Comparing methods with experiment: lattice constant a

C14 Laves phase Mg2Eu: calculated: PBEsol 6.22 Å | lab: 6.4 Å (diffraction); 6.382 Å (MgZn2 type (C14)); 6.388 Å (diffraction)
MnPdGe (P-62m): calculated: LDA 6.921 Å; PBE 7.012 Å; PBEsol 6.997 Å | lab: 6.639 Å (diffraction); 6.645 Å
DyCuOSe (P4/nmm): calculated: PBEsol 3.857 Å | lab: 3.885 Å (powder X-ray diffraction); 3.896 Å
pyrochlore Nd2Zr2O7: calculated: PBE 10.76 Å; LDA 10.56 Å; PBEsol 10.6 Å | lab: 10.648 Å (pyrochlore)
spinel FeNi2S4: calculated: PBEsol 9.244 Å | lab: 9.464 Å (cubic)
LiSr4B3N6 (Im-3m): calculated: HSE06 7.45 Å; r2SCAN 7.445 Å | lab: 7.456 Å (X-ray diffraction)
Mo3Pd2N (P4132): calculated: r2SCAN 6.824 Å | lab: 6.817 Å (synchrotron powder X-ray diffraction); 6.818 Å (powder, X-ray diffraction)
BaFeO3 (Pm-3m): calculated: LDA 3.838 Å; PBEsol 3.884 Å | lab: 3.97 Å (cubic perovskite, powder)
spinel Lu2CdS4: calculated: PBEsol 10.95 Å; PBE 11.11 Å; r2SCAN 11.08 Å | lab: 10.945 Å (diffraction)
Tm3Co11B4 (P6/mmm): calculated: PBE 4.988 Å | lab: 5.01 Å (Ce3Co11B4 type, 298 K); 5.004 Å (Ce3Co11B4 type, 298 K)
La4NiCd (F-43m): calculated: PBE 14.19 Å | lab: 14.274 Å (Guinier powder X-ray diffraction)
Cu3VS4 (P-43m): calculated: r2SCAN 5.214 Å | lab: 5.38 Å (H2_4, diffraction); 5.37 Å (cubic, P-43m cell); 5.393 Å (sulvanite); 5.391 Å (sulvanite, X-ray diffraction)
SmRu3B2 (P6/mmm): calculated: PBEsol 5.517 Å | lab: 5.514 Å (hexagonal CeCo3B2 type)
K2NaMnF6 (I4/mmm): calculated: PBE 5.878 Å; PBE+U 5.895 Å | lab: 5.778 Å (tetragonal distorted elpasolite)
KBiSe2 (R-3m): calculated: PBEsol 4.237 Å; PBE0 4.269 Å; PBE 4.316 Å | lab: 4.264 Å (298 K, synchrotron powder diffraction); 4.264 Å (298 K, diffraction)
Mg3Sb2 (P-3m1): calculated: PBE 4.597 Å; PBEsol 4.555 Å; PBE0 4.567 Å | lab: 4.57 Å; 4.582 Å (hexagonal)